Formula, Symmetry, Functional, "Sound velocity, longitudinal [km s⁻¹]", Shear sound velocity [km s⁻¹], Debye temp. [K], experiment
rock-salt ZrC, Fm-3m, revPBE+D3, 8.31, 5.08, 716, "longitudinal speed of sound = 8.24 km/s (298 K), Debye temperature = 690 K (NaCl type, from elastic constants)"
geversite (PtSb2), -, MS2, 4.43, 2.49, 291, "Debye temperature = 330 K (pyrite, single crystal, 0 K, calorimetric, approximate)"
zinc-blende InAs, F-43m, vdW-DF2, 3.65, 2.07, 213, "longitudinal speed of sound = 4.35 km/s, transverse speed of sound = 2.35 km/s, Debye temperature = 249 K (sphalerite, 0 K)"
V2CAs MAX phase, -, PBE+U, 6.27, 3.70, 521, "Debye temperature = 444 K (211 MAX phase, calorimetric)"
211 MAX phase AlNb2C, -, MS2, 7.35, 4.36, 588, "longitudinal speed of sound = 7.12 km/s (by ultrasonic pulse echo, on a polycrystal), transverse speed of sound = 4.306 km/s (polycrystal, ultrasonic speeds of sound), Debye temperature = 540 K (polycrystal, calorimetric, low-temperature heat capacity)"
AlV2C MAX phase, -, optB88-vdW, 8.40, 5.15, 738, "longitudinal speed of sound = 7.989 km/s (polycrystal, ultrasonic speeds of sound), transverse speed of sound = 4913 m/s (211 MAX phase), Debye temperature = 658 K (211 MAX phase, calorimetric)"
Mo3Sb7, Im-3m, r2SCAN+rVV10, 4.80, 2.59, 307, "Debye temperature = 283 K (polycrystal, calorimetric, relaxation calorimetry)"
Ti3SiC2, P6_3/mmc, OFR2, 9.19, 5.62, 808, "longitudinal speed of sound = 9.14 km/s (polycrystal), transverse speed of sound = 5.613 km/s (polycrystal, ultrasonic pulse-echo), Debye temperature = 608 K (312 MAX phase, diffraction)"
Ni3Sn-type CdMg3, -, LAK, 4.69, 2.68, 317, "Debye temperature = 290 K (calorimetric, low-temperature limit)"
InCuTe2, I-42d, PBE+D3, 3.54, 1.80, 192, "longitudinal speed of sound = 3.516 km/s (polycrystal, 295 K, ultrasonic pulse-echo), transverse speed of sound = 1.853 km/s (polycrystal, 295 K, ultrasonic pulse-echo), Debye temperature = 195 K (chalcopyrite, calorimetric, 0 K value, low-temperature specific heat)"
Nb3Ir, Pm-3n, optB88-vdW, 5.59, 2.94, 375, Debye temperature = 377 K (A15)
rutile MnF2, -, PBE+U, 5.62, 2.75, 372, "longitudinal speed of sound = 5.738 km/s (rutile, 298 K, isotropic Hill average from single-crystal elastic constants, resonance), transverse speed of sound = 2.76 km/s (rutile, polycrystal), Debye temperature = 367 K (rutile type, derived from elastic constants)"
CrP4, C2/c, PBE+U, 7.31, 4.50, 568, -
Gd3Ga5O12, Ia-3d, r2SCAN+rVV10, 6.42, 3.49, 510, "longitudinal speed of sound = 6.4 km/s (garnet, single crystal, 293 K, Hill average of single-crystal constants, adiabatic, ultrasonic pulse), transverse speed of sound = 3.529 km/s (garnet, single crystal, 298 K, Hill average of single-crystal constants, adiabatic, ultrasonic pulse), Debye temperature = 515 K (garnet, from elastic constants)"
Heusler AlHfPd2, Fm-3m, BEEF-vdW, 4.20, 1.51, 198, "Debye temperature = 177 K (cubic Heusler, calorimetric, heat capacity)"
SmPd2Al3, P6/mmm, DFT-LDA, 5.54, 3.08, 396, -
Th3P4-type La3Te4, -, PBE+D3, 3.68, 2.01, 212, "Debye temperature = 205 K (calorimetric, low-temperature heat capacity)"
rock-salt NaF, -, optB88-vdW, 5.84, 3.47, 491, "longitudinal speed of sound = 5.66 km/s (cubic, single crystal, 298 K), transverse speed of sound = 3.323 km/s (NaCl structure, polycrystal, derived from elastic constants and density, VRH average), Debye temperature = 492 K (NaCl structure, 298 K, from elastic constants)"
hexagonal close-packed Re, -, vdW-DF3-opt2, 5.44, 2.93, 397, "longitudinal speed of sound = 5360 m/s (hcp, 293 K), transverse speed of sound = 2.89 km/s (polycrystal), Debye temperature = 430 K (compiled low-temperature limit)"
B4C, Cm, optB86b-vdW, 14.1, 8.84, 1490, "B4C (R-3m): longitudinal speed of sound = 13.3 km/s (ceramic, density 2.50 g/cm3, ultrasonic velocity), transverse speed of sound = 8540 m/s, or 8.54 km/s (300 K); B4C (rhombohedral, R-3m): Debye temperature = 1300 K"
Ni5Pr, P6/mmm, r2SCAN meta-GGA, 5.29, 2.79, 386, Debye temperature = 230 K (hexagonal)
KF, Fm-3m, BEEF-vdW, 4.55, 2.63, 315, "longitudinal speed of sound = 4.63 km/s (NaCl structure, polycrystal, derived from elastic constants and density, VRH average), transverse speed of sound = 2.587 km/s (298 K), Debye temperature = 336 K (cubic)"
B20 FeGe, P213, PBE+D3, 5.93, 3.28, 471, "Debye temperature = 390 K (cubic B20, single crystal, calorimetric, low-temperature specific heat)"
Au, Fm-3m, OFR2, 3.17, 1.01, 131, "longitudinal speed of sound = 3240 m/s (293 K, hard drawn), transverse speed of sound = 1.19 km/s (polycrystal), Debye temperature = 170 K (fcc)"
D03 Fe3Si, -, r2SCAN meta-GGA, 5.76, 2.62, 345, Debye temperature = 437 K (calorimetric)
B1 KCl, -, DFT (PBEsol), 3.96, 2.22, 229, "longitudinal speed of sound = 3.929 km/s (rock salt, single crystal, 298 K, Hill average of single-crystal elastic constants, ultrasonic pulse), transverse speed of sound = 2.19 km/s (isotropic average), Debye temperature = 235 K (cubic)"
half-Heusler FeNbSb, -, PBE+D3, 5.83, 3.17, 407, "Debye temperature = 375 K (polycrystal, calorimetric, C/T vs T² fit below 11 K)"
CeB6, Pm-3m, DFT-LDA, 8.39, 5.02, 750, Debye temperature = 390 K
Ga5Y3O12 garnet, -, revTPSS, 6.93, 3.78, 553, Debye temperature = 584.5 K (garnet)
rutile CrO2, P4_2/mnm, AM05, 9.09, 4.93, 763, -
TaPbSe2, P-6m2, vdW-DF3-opt2, 3.18, 1.53, 154, "Debye temperature = 144 K (single crystal, calorimetric, low-temperature heat capacity)"
clathrate-I Cu3Ba4Ge20, -, RPBE, 3.82, 2.04, 233, "Debye temperature = 258 K (clathrate, single crystal, single-crystal X-ray diffraction)"